| Compound | Space group | System | Functional | Volume [Å³/atom] | experiment |
|---|---|---|---|---|---|
| NiCoRu2 | No. 123 | - | PET-OMat-S (machine-learned potential) | 12 | - |
| PdO2 | Fm-3m | - | MACE-MPA-0 (machine-learned potential) | 11 | - |
| cinnabar-type mercuric selenide | No. 154 | - | PBE+D3(BJ) | 26 | HgSe (F-43m): volume = 27.98 Å³/atom (diffraction) |
| MoLaMgRbO6 | No. 216 | - | vdW-DF-cx | 13 | - |
| LuTaO4 (lutetium tantalate) | No. 71 | - | MACE-MPA-0+D3(BJ) (machine-learned potential) | 13 | LuTaO4 (P2/c): volume = 11.92 Å³/atom (diffraction) |
| hexagonal close-packed palladium | - | - | SevenNet-l3i5 (machine-learned potential) | 16 | Pd (Fm-3m): volume = 14.71 Å³/atom (diffraction) |
| AlB2N3 | P63/mmc | at 1.5 GPa | SevenNet-l3i5+D3(BJ) (machine-learned potential) | 11 | - |
| Ni3Pd2 | No. 12 | spin-polarized, FM | WC | 12 | - |
| InKOSe | No. 25 | under uniaxial strain of +1.2% in the [100] direction | PBEsol | 26 | - |
| beta-titanium | - | - | r2SCAN | 18 | volume = 17.68 Å³/atom (298 K, diffraction) |
| BN | P-6m2 | - | GFN1-xTB (tight binding) | 9 | BN (F-43m): volume = 5.91 Å³/atom (diffraction) |
| Co5Pd | Amm2 | -1.5% biaxial strain in the (001) plane | PET-OMat-S (machine-learned potential) | 11 | - |
| Zn4MnSe5 | No. 160 | - | PET-OMat-S (machine-learned potential) | 24 | - |
| Al2Sc3N5 | No. 12 | ε_biax = -3% in the (100) plane | PET-OMAD-S (machine-learned potential) | 10 | - |
| Pd6FeMn | No. 123 | - | PBEsol | 14 | - |
| Fe4MnNb | No. 187 | ε_biax = +3% in the (0001) plane | PBE | 13 | - |